| Formula | Space group | Case | Method | Remark | Result | experimental value |
|---|---|---|---|---|---|---|
| RaMnSeO6 | P312 | at 6 GPa | HSE | - | largest local spin magnetic moment μ_spin 2.895 Bohr magnetons | - |
| rhombohedral Mn2NiMoO6 | No. 146 | 2 GPa | HSE | doubtful | largest local spin magnetic moment μ_spin 4.410 Bohr magnetons | - |
| BaSmFe2O5 | P4/mmm | - | r²SCAN | - | largest local spin magnetic moment μ_spin 5.014 Bohr magnetons | - |
| C12H12Br2Cl2CuN2 | P-1 | - | r²SCAN+D3(BJ) | - | largest local spin magnetic moment μ_spin 0.544 Bohr magnetons | - |
| MgMn4S4Te | I-4m2 | - | TASK | - | largest local spin magnetic moment μ_spin 4.565 Bohr magnetons | - |
| rhombohedral Cd2CrAl3O8 | No. 166 | +1.12% shear, axes [11-20] and [0001] | r²SCAN | - | largest local spin magnetic moment μ_spin 2.902 Bohr magnetons; ΔE vs. the undeformed cell 0.250 meV/atom; shear stress τ 0.676 GPa | - |
| monoclinic Sr2VNbO6 | No. 12 | alternating spin-up and spin-down (010) planes | HSE | doubtful | largest local spin magnetic moment μ_spin 1.486 Bohr magnetons | - |
| trigonal Ba3FeTa2O9 | No. 164 | - | HSE | - | largest local spin magnetic moment μ_spin 3.704 Bohr magnetons | - |
| triclinic CuGe2O5 | No. 2 | - | revPBE0 | - | largest local spin magnetic moment μ_spin 0.763 Bohr magnetons | - |
| Cr4PdAlS8 | F-43m | spins tetrahedral | GGA-PBEsol | - | largest local spin magnetic moment μ_spin 2.601 Bohr magnetons; total energy with respect to the solution started from parallel spins 42.98 meV per Cr atom | - |
| trigonal CsScMnI6 | No. 149 | (0001)-plane biaxial strain: +3% | HSE | - | largest local spin magnetic moment μ_spin 4.527 Bohr magnetons | - |
| orthorhombic HfZrMoTiO8 | No. 16 | +1.6% [010] uniaxial strain, lateral dimensions fixed | HSE | - | largest local spin magnetic moment μ_spin 1.227 Bohr magnetons; ΔE vs. the undeformed cell 2.945 meV/atom; axial stress under uniaxial loading (tensile positive) 5.475 GPa | - |
| tetragonal Tl2MnSnTe4 | No. 121 | - | PBEsol+SOC | - | largest local spin magnetic moment μ_spin 4.195 Bohr magnetons; largest magnitude of the atomic orbital moment μL 0.035 Bohr magnetons | - |
| beta-H2CoO2 | - | - | HSE | - | largest local spin magnetic moment μ_spin 2.744 Bohr magnetons | - |
| trigonal HfVBr6 | No. 162 | FM configuration | DFT-LDA | - | largest local spin magnetic moment μ_spin 2.172 Bohr magnetons | - |
| trigonal NaCrS2 | No. 164 | - | MGGAC | - | largest local spin magnetic moment μ_spin 3.013 Bohr magnetons | NaCrS2 (R-3m): ordered moment = 2.48 μB (for Cr, powder neutron diffraction) |
| rhombohedral Sr3NiO4 | No. 167 | - | HSE | - | largest local spin magnetic moment μ_spin 1.482 Bohr magnetons | - |
| trigonal Na2MnF6 | No. 162 | ferromagnetic | GGA-PBEsol | - | largest local spin magnetic moment μ_spin 2.489 Bohr magnetons | - |
| rhombohedral LaCuF6 | No. 166 | - | HSE | - | largest local spin magnetic moment μ_spin 1.212 Bohr magnetons | - |
| tetragonal Rb2FeF5 | No. 123 | -1.5% [001] uniaxial strain | HSE | - | largest local spin magnetic moment μ_spin 4.313 Bohr magnetons; ΔE vs. the undeformed cell 1.423 meV/atom; axial stress under uniaxial loading (tensile positive) -1.441 GPa | unstrained Rb2FeF5 (Pnma): ordered moment = 3.4 μB (for Fe, extrapolated to low temperature, non-collinear, neutron diffraction) |
| trigonal Ba2MnO3 | No. 164 | 4 GPa | optB86b-vdW | - | largest local spin magnetic moment μ_spin 4.426 Bohr magnetons | - |
| CrBiS4 | - | two-dimensional crystal | HSE | - | largest local spin magnetic moment μ_spin 2.924 Bohr magnetons | - |
| monoclinic Sr2CrSbO6 | No. 12 | up-up-down spin configuration | mBEEF | - | largest local spin magnetic moment μ_spin 2.850 Bohr magnetons; total energy with respect to the solution started from parallel spins 4.105 meV per Cr atom | Sr2CrSbO6 (P-1): ordered moment = 2.368 μB (for Cr, 2 K, neutron powder diffraction) |
| monoclinic HfVSe3Te | No. 6 | ferromagnetic | HSE06+D3(BJ) | - | largest local spin magnetic moment μ_spin 1.767 Bohr magnetons | - |
| InNiF3 | Pm-3m | - | r²SCAN0 | - | largest local spin magnetic moment μ_spin 1.830 Bohr magnetons | - |
| trigonal CaInVF6 | No. 149 | +1% [0001] uniaxial strain | HSE | - | largest local spin magnetic moment μ_spin 1.867 Bohr magnetons; ΔE vs. the undeformed cell -0.038 meV/atom; axial stress under uniaxial loading (tensile positive) 0.222 GPa | - |
| tetragonal NaPrRuH6 | No. 129 | - | GAM | - | largest local spin magnetic moment μ_spin 2.154 Bohr magnetons; total-energy difference E − E(ordered F-43m) 10.03 meV/atom | - |
| rhombohedral HNiOF | No. 160 | FM configuration | AM05 | - | largest local spin magnetic moment μ_spin 1.572 Bohr magnetons | - |
| monoclinic Hf2TiRuO8 | No. 12 | - | HSE | - | largest local spin magnetic moment μ_spin 1.614 Bohr magnetons | - |
| rhombohedral CrSiS3 | No. 148 | - | PBE0 | not the ground state | largest local spin magnetic moment μ_spin 3.121 Bohr magnetons | - |
| monoclinic Mg2MnWO6 | No. 14 | ferromagnetic | GAM | - | largest local spin magnetic moment μ_spin 4.508 Bohr magnetons | - |
| MnIr3Al2 | P-3m1 | spins 90° spiral | GGA-PBEsol | - | largest local spin magnetic moment μ_spin 3.470 Bohr magnetons | - |